DFT results

When rock-salt ZnO (space group Fm-3m) is calculated with PBE0, the computed bandgap is 3.42 eV. In experiments on ZnO (phase not stated), the band gap is 3.4 eV (bulk, experimental value).

We ran VASP (PBEsol with hybrid band edges) on WSe2, doped with 10^20.52 cm⁻³ Nb, grown at 1075 °C with anion share 0.65 and 10^0 bar of hydrogen, annealed at 1050 °C and found that its log10 p (cm^-3) is 20.52, its thermal ionisation energy of the acceptor is 0.139 eV, its log10 dopant solubility [cm^-3] is 20.91 and its dopant chemical potential relative to saturation is -0.219 eV.

When CaW<sub>2</sub>Al<sub>4</sub>(101) (space group No. 139) is calculated with r²SCAN, the work function is 3.22 eV.

We ran r²SCAN on AcPtP(101) (space group No. 109) and found that its surface energy per unit area is 1.23 J/m^2.

When BaPbO2 (space group Pbcm) is calculated with r²SCAN+rVV10, the net spin moment is 0.00 Bohr magnetons per atom.

When Cs<sub>2</sub>YbCl<sub>4</sub> (space group No. 139) is calculated with r²SCAN+rVV10, the mass density is 3.97 g/cm^3, the decomposition energy (negative if stable) is 6 meV per atom and the E<sub>coh</sub> is 3.82 eV per atom.

When HO–Si(O)(O)–Si–SH dimers at +0.5% strain is calculated with VASP (PBE, half hole), the ΔE<sub>B</sub>(O 1s) is 0.58 eV, the Si 2p binding energy shift of the left atom is 2.68 eV and the Si 2p XPS shift of the right-hand atom is 0.75 eV.

When TlAcTe<sub>2</sub> (space group No. 225) is calculated with r²SCAN+rVV10, the ΔH<sub>f</sub> is -1.27 eV per atom.

We ran r²SCAN+rVV10 on Yb (space group Fm-3m) and found that its atomic volume is 34.0 Å3/atom. Measurements on Yb (P63/mmc) find a volume of 41.63 Å³/atom (diffraction).

We ran HSE on La<sub>2</sub>GeI<sub>2</sub> (space group No. 166) and found that its computed smallest direct band-gap energy E<sub>g</sub>,dir is 0.77 eV.

When Cs<sub>2</sub>Pt<sub>7</sub>(0001) (space group No. 175) is calculated with r²SCAN, the work function is 1.85 eV.

When YNi<sub>2</sub>Si<sub>2</sub>(103) (space group No. 139) (spin polarisation off) is calculated with r²SCAN, the surface energy per unit area is 1.58 J/m^2.

When CsBe2BS4 (space group Ima2) is calculated with HSE, the computed smallest direct band-gap energy E<sub>g</sub>,dir is 4.25 eV.

When CsCaSb (space group P4/nmm) is calculated with r²SCAN+rVV10, the atomic volume is 42.6 Å3/atom.

When CuBr doped to 10^15 cm⁻³ with lithium and grown at 150 °C with the anion chemical potential a fraction 1 of the way from the anion-poor to the anion-rich limit is calculated with VASP (PBEsol with hybrid band edges), the log10 p (cm^-3) is 15.38, the log10(compensating charge concentration [cm^-3]) is 18.91 and the dopant chemical potential relative to saturation is -0.581 eV.

When the Au Σ11(113) GB with Be solute is calculated with GGA-PBE, the E<sub>GB</sub> is -0.119 J/m^2, the interfacial work of separation is 1.68 J/m^2, the segregation energy of the least favorably bound solute is -0.656 eV and the expansion normal to the grain boundary is 0.271 angstrom.

We ran r²SCAN+U on Ba4Bi2Co4O13 (space group P1) and found that its atomic volume is 14.9 Å3/atom.

We ran our DFT code (r²SCAN) on GaSb doped to 10^19.27 cm⁻³ with zinc and grown at 400 °C with the anion chemical potential a fraction 0.5 of the way from the anion-poor to the anion-rich limit and found that its log10 p (cm^-3) is 19.27, its log10 dopant solubility [cm^-3] is 20.52 and its dopant chemical potential relative to saturation is -0.546 eV.

We ran r²SCAN on the (001) surface of BaSc4Au3Ge (space group P4/nmm) and found that its work function is 1.80 eV.

We ran GGA-PBE on BaPd<sub>3</sub>(210) (space group No. 221) (terminated at a different atomic plane) (remark: perhaps lowered by a distortion) and found that its surface energy per unit area is 0.42 J/m^2.

When SrSiF<sub>6</sub> (space group No. 132) is calculated with r²SCAN, the mass density is 3.80 g/cm^3, the decomposition energy (negative if stable) is 31 meV per atom and the E<sub>coh</sub> is 5.25 eV per atom.

When BaNiS<sub>2</sub>(111) (space group No. 129) (spin polarisation off) is calculated with GGA-PBE, the work function is 3.95 eV.

When Sb in a dilute Cu–Sb alloy at 250 °C and +1 GPa is calculated with PBEsol barriers and modes in the five-frequency model (remark: positive pressure is hydrostatic tension), the base-10 logarithm of the solute diffusivity D in cm²/s is -18.10.

We ran r²SCAN on CsLa<sub>2</sub>H<sub>2</sub>S<sub>2</sub>(01-15) (space group No. 166) and found that its surface energy per unit area is 0.40 J/m^2.

When Cu<sub>2</sub>O doped to 10^15 cm⁻³ with sodium and grown at 600 °C with the anion chemical potential a fraction 1 of the way from the anion-poor to the anion-rich limit is calculated with VASP (PBEsol with hybrid band edges), the thermal ionisation energy of the acceptor is 0.145 eV and the log10(compensating charge concentration [cm^-3]) is 18.15.

We ran r²SCAN+rVV10 on NaLiPtGa (space group No. 216) and found that its mass density is 7.99 g/cm^3, its decomposition energy (negative if stable) is 142 meV per atom, its E<sub>coh</sub> is 3.39 eV per atom and its N(E<sub>F</sub>) is 0.36 per eV per atom.

We ran r²SCAN on Nb2AlGeSb2 (space group Amm2) and found that its ΔH<sub>f</sub> is -0.20 eV per atom.

When AcInSi (space group Imma) is calculated with r²SCAN, the mass density is 7.40 g/cm^3, the decomposition energy (negative if stable) is 12 meV per atom, the E<sub>coh</sub> is 4.15 eV per atom and the N(E<sub>F</sub>) is 0.22 per eV per atom.

When W<sub>2</sub>Se<sub>2</sub>IBr (space group No. 115) is calculated with HSE06+D3, the net spin moment is 0.00 Bohr magnetons per atom.

We ran GGA-PBE on Ba2Pt (space group P63/mmc) and found that its mass density is 7.49 g/cm^3, its E<sub>coh</sub> is 3.50 eV per atom and its N(E<sub>F</sub>) is 0.88 per eV per atom.

When SrRu<sub>2</sub>As<sub>2</sub> (space group No. 139) is calculated with GGA-PBE, the mass density is 7.27 g/cm^3, the E<sub>coh</sub> is 4.87 eV per atom and the N(E<sub>F</sub>) is 0.35 per eV per atom.

When BaYCuTe<sub>3</sub> (space group No. 63) is calculated with an optimally tuned hybrid with spin-orbit coupling, the computed bandgap is 1.26 eV.